[HISS+SOC] orthorhombic Rb2TlI3 (Immm), -0.75% biaxial strain in the (001) plane: theoretical Eg (direct) = 3.789 eV, E_strain = 0.353 meV atom⁻¹, direction-averaged in-plane stress σip (positive for tension) = -0.159 GPa
[DFT-LDA] CsGaS2 (R-3m): theoretical Eg (direct) = 1.778 eV
[HSE] rhombohedral NaLiSn2I6 (R3): theoretical Eg (direct) = 2.497 eV, orientationally averaged effective hole mass (harmonic average) = 0.457 mₑ, VRH shear modulus G = 4.32 GPa, E_Hill = 11.01 GPa, stiffness matrix element C11 = 13.69 GPa, stiffness matrix element C12 = 6.45 GPa
[optB88-vdW] SrAl2O4 (Pnma): theoretical Eg (direct) = 4.497 eV [measured: SrAl2O4 (P21): optical gap = 6.5 eV (onset of fundamental absorption in VUV spectra)]
[HSE] B-vanadium(V) oxide (C2/c), +4.5% biaxial strain in the (010) plane, other dimensions held: theoretical Eg (direct) = 2.865 eV [measured: unstrained V2O5 (Pmmn): smallest direct gap = 2.3 eV (powder, diffuse reflectance)]
[B3PW91] tetragonal tristrontium aluminate (I4/mmm), +1.6% biaxial strain in the (001) plane, other dimensions held: theoretical Eg (direct) = 4.302 eV [measured: unstrained Sr3Al2O6 (Pa-3): band gap = 6.3 eV]
[r²SCAN] 3R delafossite YCuO2: theoretical Eg (direct) = 2.992 eV
[GGA-PBEsol] Zn6SSe2Te3 (P3m1): theoretical Eg (direct) = 0.425 eV
[HISS] orthorhombic Si4GeSn3 (Pmm2): theoretical Eg (direct) = 0.764 eV
[HSE] monoclinic InAl3N4 (Pm), -2% biaxial strain in the (010) plane: theoretical Eg (direct) = 3.684 eV
[HISS] Ga6AsSb5 (P3m1): theoretical Eg (direct) = 0.288 eV
[GGA-PBEsol] tetragonal FrGaO2 (I-42d), -3.6% biaxial strain in the (001) plane: theoretical Eg (direct) = 2.875 eV